DFT results

AgPb2ClBr4 (space group C2/m)
functional: HSE06
calculated minimum vertical band gap: 2.995 eV

In2PAs (space group Pca2_1), (110) facet, 10.3 Å thick
functional: HISS
calculated minimum vertical band gap: 0.811 eV

Ti2C (dititanium carbide) (space group Fd-3m)
functional: OFR2
density of states within about 0.4 eV of the Fermi energy: 0.537 states/eV per atom

Cd5MgS6 (space group P3m1), Se_S (site 2 of 6), substitution level 1/18
functional: r2SCAN-L
calculated largest gap near EF: 1.538 eV
calculated HOMO-LUMO gap: 1.538 eV

CuAg2SbSe4 (space group I-42m)
functional: PBEsol
remark: without LO-TO splitting
highest phonon wavenumber at q = 0 (without LO–TO splitting): 203 cm⁻¹

Cu2In3Ga3P4S4 (space group I222)
functional: PET-OMAD-S (machine-learned potential)
volume per atom: 21 Å³/atom

HfY4N5 (space group I4/m)
functional: AM05
density of states within about 0.4 eV of the Fermi energy: 0.141 states/eV per atom

Ta4Ru5Zn (space group P4/mmm)
functional: HSE12
remark: doubtful
density of states within about 0.2 eV of the Fermi energy: 0.501 states/eV per atom

rock-salt SnSe (space group Fm-3m), Co substituting for Sn, 6.25% Co
functional: HSE12
calculated largest gap near EF: 0.312 eV
calculated HOMO-LUMO gap: 0.312 eV
maximum local spin moment: 2.667 Bohr magnetons
experiment: undoped SnSe (Pnma): band gap 0.85 eV (300 K, infrared absorption edge)

chalcopyrite silver thioaluminate, Rh_Ag, substitution level 1/10
functional: r2SCAN
cell spin magnetic moment: 2 Bohr magnetons
maximum local spin moment: 1.382 Bohr magnetons

BiSnNi (space group R-3m), (11-20) facet, 6.4 Å thick
functional: HSE06
calculated band gap Eg: 0.0 eV

NbTa2CN2 (space group P3m1), (11-20) facet, 4.4 Å thick
functional: HSE06
workfunction: 4.1 eV

AgCs5O2Te (space group P4/mmm)
functional: r2SCAN
calculated band gap Eg: 1.4 eV

Ag2BiSbSe4 (space group Imma), (110) surface, 14.3 Å film
functional: HSE06
ionisation energy: 4.6 eV

LiSnAs (space group R-3m)
functional: HSE03
calculated band gap Eg: 0.0 eV

L12 TiCo3 (space group Pm-3m), (311) surface, 6.4 Å film
functional: EV93
remark: doubtful
net magnetization: 0.8 μB/atom

Cu2PtC6N8H6 (space group P-3m1), neutral V_H, 69-atom supercell, referenced to the pure elements
functional: r2SCAN+D3(BJ)
energy of formation: 2.0 eV

TiTaNi2Si4 (space group Pmm2)
functional: MACE-MPA-0 (machine-learned potential)
volume per atom: 13 Å³/atom

CoMoTiHf (space group F-43m)
functional: PBEsol
density of states within about 0.4 eV of the Fermi energy: 0.928 states/eV per atom

Mg5Zn3O8 (space group I4/mmm), Al substituting for Mg (site 2 of 2), 1 in 10
functional: r2SCAN
energy of substitution: 1.8 eV

SnCrO2 (space group R-3m), N_O, substitution level 1/14
functional: r2SCAN+rVV10
density of states within about 0.4 eV of the Fermi energy: 0.113 states/eV per atom
near-EF spin polarization: 16.56 %
maximum local spin moment: 2.617 Bohr magnetons

RhGaO4 (space group I41md)
functional: HISS
remark: doubtful
calculated band gap Eg: 0.4 eV

Ge8Sn4SeSTe10 (space group Cm)
functional: PBEsol
remark: doubtful: the cells may differ in a second way, such as a distortion that only some of them made, so their differences needn't come from the stated change
hole effective mass mh* harmonically averaged over directions: 0.401 m0

PbSn2S2Se (space group Cmc21), (100) surface, 11.3 Å film
functional: HISS
CBM depth below vacuum: 3.4 eV

CdHg2S3 (space group Cc), Br substituting for S (site 3 of 3), 1 in 18
functional: HSE06
calculated largest gap near EF: 0.852 eV
calculated HOMO-LUMO gap: 0.000 eV

AlRbPH (space group P6_3mc), (11-20) facet, 7.9 Å thick
functional: PET-OMat-S (machine-learned potential)
surface energy per unit area: 0.4 J m-2

PdY2Se (space group R-3m)
functional: PBEsol
density of states within about 0.2 eV of the Fermi energy: 0.683 states/eV per atom
average vF: 3.633 10⁵ m/s

Pd2Pt6La2P (space group Cm), neutral La_i, 33-atom supercell, referenced to the pure elements
functional: PBEsol
remark: doubtful: the cell, or its vacuum, may be too small for this result
energy of formation: 2.0 eV

Ga5InP6 (space group Pmm2)
functional: GFN1-xTB (tight binding)
Voigt–Reuss–Hill shear modulus: 34.16 GPa
aggregate Young's modulus Y (VRH): 88.40 GPa
ν (Hill average): 0.294
empirical-model Hv: 5.157 GPa

Ga2Pd9Mn (space group P4/mmm), neutral Mn_Pd (site 2 of 4), 48-atom supercell, referenced to the pure elements
functional: PET-OMat-S (machine-learned potential)
remark: not the ground state
energy of formation: -0.4 eV

Ru2WV3 (space group Cmmm)
functional: PET-OMat-S (machine-learned potential)
volume per atom: 14 Å³/atom

InAsS (space group P2_1/m), P_As, substitution level 1/8
functional: LDA
remark: doubtful: it includes the strain energy of another functional's geometry
energy of substitution: 0.2 eV